Simulation summary

Calculations on a sheet of Sb2SeTe2 (two layers, turned 180°, Te over Sb) with PBE+D3(BJ) (remark: doubtful) yield an ionization potential (IP) of 5.26 eV. With DFT (LDA), we obtain for InGaAl2P4 (space group Pm) (1 + 1 superlattice) an orientationally averaged effective hole mass (harmonic average) of 0.343 m0. With rSCAN, we obtain for stannite Cu2MnSnS4 (space group I-42m) a net spin moment of 0.62 μ_B/atom. In experiments on it, the saturation moment per atom is 0.5875 μB (in a saturating field, 1.4 K, vibrating-sample magnetometry). With DFT-PBE, we obtain for ZrNbCN (space group P4mm) (2 + 2 superlattice) a cell volume per atom of 11.8 A^3/atom. Calculations on TaNbCN (space group Pmm2) ((1,1) superlattice) with DFT-r2SCAN yield a density of states N(E) averaged over approximately EF ± 0.4 eV of 0.483 states/eV per atom. Calculations on a 2D form of PbTl2GeTe2 (bilayer, one layer rotated by 180°, Te directly above Te) with optB88-vdW yield a workfunction of 5.18 eV. Calculations on CsSnClI2 (space group P4/mmm) with PET-OMat-S (machine-learned potential) yield a ΔHf of -1.25 eV/atom. Calculations on In2AlGaAs2Bi2 (space group Pmm2) ((1,1) superlattice) with DFT-r2SCAN (remark: doubtful: it includes the strain energy of another functional's geometry) yield a ΔHf of -0.18 eV/atom. With DFT-PBEsol, we obtain for BaSrO4 (space group P4/mmm) (1 + 1 superlattice) an electron band mass of 0.57 m0. With Stillinger-Weber (force field), we obtain for CdHgZn2S2Se2 (space group P3m1) ((1,1) superlattice) an elastic stiffness coefficient c44 of 29.37 GPa, a ν (Hill average) of 0.296, a longitudinal wave velocity of the polycrystalline aggregate of 4.415 km s⁻¹, a S-wave velocity of the polycrystalline material of 2.375 km s⁻¹ and a Debye temperature from elastic constants of 274.0 K. With r2SCAN+D3(BJ), we obtain for a 2D form of tin sulfide SnS2 (2L, parallel, top-layer S over bottom-layer Sn) an interlayer binding energy of the bilayer of 0.257 J m-2. With optB88-vdW, we obtain for a 2D form of ZrSSe (2L, parallel, top-layer S over bottom-layer Se) (remark: doubtful) an EA of 5.64 eV.